According to PBEsol, rhombohedral ordered Mg$_{0.5}$Hg$_{0.5}$S in R3m, No. 160 (-1.5% biaxial strain in the (0001) plane) has a theoretical direct band gap of 0.735 eV. At the PBE level, GeZn2PSb in P4mm shows a mass per unit volume of 5.213 g/cc, an average distance from each atom to its closest neighbor of 2.688 Å, a cell length a of 3.985 Å, a lattice constant c of 7.144 Å and a ⟨d⟩ from the Ge site to its 5 NNs of 2.904 Å. In experiments on unstrained BaTiO3 (R3m), the highest zone-centre phonon is 522 cm⁻¹ (single crystal, Raman scattering). At the PBE level, rhombohedral BaTiO$_{3}$ in R3m, No. 160 (-0.5% uniaxial strain along [0001]) (remark: without LO-TO splitting) shows an ω$_{max}$(Γ) of 535 cm^-1. According to r2SCAN, RbKCrF6 in P63mc has a magnetization M of 0.22 μ_B/atom.